First-principles data

2H-CuInO<sub>2</sub> (at 8 GPa) was studied in HSE, where its calculated E<sub>g</sub>^dir equals 2.765 eV.

Pb4SSeTe2 (R3m, no. 160) (+3% biaxial strain in the (0001) plane) was studied in HSE (remark: doubtful: the step to a band edge, which was taken from another method's bands, may not hold here), where its calculated E<sub>g</sub>^dir equals 0.827 eV.

LaBiAl<sub>2</sub>O<sub>6</sub> (Imm2) was studied in HSE06@PBE, where its calculated E<sub>g</sub>^dir equals 4.621 eV.

Within LDA, Sr<sub>2</sub>PbSnO<sub>6</sub> (Fm-3m) (remark: doubtful: the gap is so narrow that the bands may be crossed or inverted) is found to have a calculated E<sub>g</sub>^dir of 0.035 eV.

Within LDA+U, cuprite Cu<sub>2</sub>O is found to have a calculated E<sub>g</sub>^dir of 1.069 eV. As measured, Cu2O (Pn-3m) has a band gap of 2.06 eV (cuprite).

Within HSE06@PBE, β-InSe (P6<sub>3</sub>/mmc) (under biaxial strain of -1.5% in the (0001) plane) is found to have a calculated E<sub>g</sub>^dir of 1.268 eV. Measurements on unstrained InSe (P63/mmc) find a band gap of 1.34 eV (12 K, photoluminescence).

HfSSe (P2/m) (uniaxially strained by +1% along [001]) was studied in HSE06@PBE, where its calculated E<sub>g</sub>^dir equals 1.463 eV.

Within GGA-PBEsol, Al<sub>2</sub>GeSiO<sub>7</sub> (Cm) is found to have a calculated E<sub>g</sub>^dir of 3.667 eV.

Ba<sub>2</sub>ZrTiO<sub>6</sub> (P4/mmm) (at 10 GPa) was studied in GLLB-SC, where its calculated E<sub>g</sub>^dir equals 4.024 eV.

GeY<sub>2</sub>Sb<sub>2</sub>Te<sub>7</sub> (P3m1) was studied in HSE06@PBE, where its calculated E<sub>g</sub>^dir equals 0.836 eV.

Be2Zn2STe3 (Cm) was studied in PBE0@PBE, where its calculated E<sub>g</sub>^dir equals 2.883 eV.

Within PBE+D3(BJ), ScGaS3 (P3m1) (at 0.5 GPa) is found to have a calculated E<sub>g</sub>^dir of 1.331 eV.

Within HSE, ZnAl<sub>6</sub>SiN<sub>8</sub> (Pm) is found to have a calculated E<sub>g</sub>^dir of 4.198 eV.

Within revPBE, Y2ZnO4 (R3m) (-1.5% biaxial strain in the (11-20) plane) is found to have a calculated E<sub>g</sub>^dir of 2.534 eV.

InGaSSe (R3m) (uniaxially strained by -1.5% along [11-20]) was studied in r2SCAN+D3(BJ), where its calculated E<sub>g</sub>^dir equals 1.428 eV.

Within HSE, zinc-blende GaSb is found to have a calculated E<sub>g</sub>^dir of 0.454 eV. Experimentally, GaSb (F-43m) has a band gap of 0.68 eV (sphalerite, 298 K).

Ge<sub>5</sub>Si<sub>3</sub> (Pmm2) (uniaxially strained by -0.75% along [100]) was studied in TPSS, where its calculated E<sub>g</sub>^dir equals 0.581 eV.

Within GGA-PBEsol, InAlN2 (P3m1) (-1% biaxial strain in the (10-10) plane) is found to have a calculated E<sub>g</sub>^dir of 0.967 eV. Measurements on Al0.5In0.5N (alloy, wurtzite, P63mc) find an optical gap of 2.56 eV (film, sputtered on sapphire, degenerate n-type 10^20-10^21 cm-3, Burstein-Moss shifted).

LiPF<sub>6</sub> (R-3) (under biaxial strain of +2% in the (0001) plane) was studied in mBJ, where its calculated E<sub>g</sub>^dir equals 11.11 eV.

YLaCl6 (P-6) (+3% biaxial strain in the (0001) plane) was studied in GGA-PBE, where its calculated E<sub>g</sub>^dir equals 3.858 eV.

A sheet of GeSb<sub>2</sub>Te<sub>4</sub> (uniaxial strain of +0.5% in the sheet plane, transverse to the shortest primitive vector) was studied in HSE06@PBE, where its calculated E<sub>g</sub>^dir equals 0.805 eV.

MgZnO<sub>2</sub> (P3m1) (under biaxial strain of +2.4% in the (0001) plane) was studied in GW (G0W0@PBE), where its calculated E<sub>g</sub>^dir equals 3.326 eV. In the lab, MgZnO2 (alloy, P63mc) shows a band gap of 4.5 eV (film).

HfZr<sub>3</sub>O<sub>8</sub> (Amm2) was studied in HSE06@PBE, where its calculated E<sub>g</sub>^dir equals 6.273 eV.

CsMgF<sub>3</sub> (Pm-3m) (lattice fixed to that of RbMgF<sub>3</sub>) was studied in r²SCAN, where its calculated E<sub>g</sub>^dir equals 8.711 eV.